Calculated properties

Experiment gives Cs2AgNbSe4 (Fddd) a volume of 34.89 Å³/atom (diffraction). We ran r²SCAN+rVV10 on cesium silver niobium selenide (Cs2AgNbSe4) in Fddd and found that its average volume per atom is 34.2 Å3/atom.
When sodium silver oxide (Na2Ag2O3) in C2/m is calculated with r²SCAN, the average volume per atom is 15.0 Å3/atom.
When cesium chromium niobium sulfide (Cs5Cr2Nb3S10) in P-6m2 is calculated with r²SCAN+rVV10, the average volume per atom is 22.3 Å3/atom.
When lanthanum telluride (LaTe3) in Cmcm is calculated with r²SCAN+rVV10, the average volume per atom is 32.3 Å3/atom.
When Hf5Zr4C in P-3m1 is calculated with r²SCAN, the average volume per atom is 21.1 Å3/atom.
In experiments on CuBr (F-43m), the volume is 23.09 Å³/atom (diffraction). We ran HSE06+D3 on CuBr in Cmme and found that its average volume per atom is 24.0 Å3/atom.
Experiment gives CoTe2 (Pnnm) a volume of 21.60 Å³/atom (diffraction). When orthorhombic CoTe2 in Pnnm is calculated with GGA-PBE, the average volume per atom is 22.0 Å3/atom.
We ran GGA-PBE on lanthanum osmium carbide (LaOsC2) in Amm2 and found that its average volume per atom is 15.5 Å3/atom.
When RhSeCl in P-3m1 is calculated with r²SCAN+rVV10, the average volume per atom is 20.4 Å3/atom.
We ran r²SCAN+U on nickel chromium oxide (Ni3Cr2O6) in C2/m and found that its average volume per atom is 9.7 Å3/atom.
When Cr2GdGeAs in I4mm is calculated with r²SCAN, the average volume per atom is 18.1 Å3/atom.
When EuBrCl in Pnma is calculated with r²SCAN+rVV10, the average volume per atom is 26.2 Å3/atom.
We ran GGA-PBE on scandium gallium oxide (ScGaO3) in R-3 and found that its average volume per atom is 11.0 Å3/atom.
When Lu3Rb2AsS4 in R-3m is calculated with r²SCAN, the average volume per atom is 25.6 Å3/atom.
We ran r²SCAN on CsPtAg intermetallic in P4/mmm and found that its average volume per atom is 38.1 Å3/atom.
Experimentally, TiLaKO4 (P4/nmm) has a volume of 14.20 Å³/atom (298 K, diffraction). When Ruddlesden–Popper TiLaKO4 is calculated with GGA-PBE, the average volume per atom is 14.5 Å3/atom.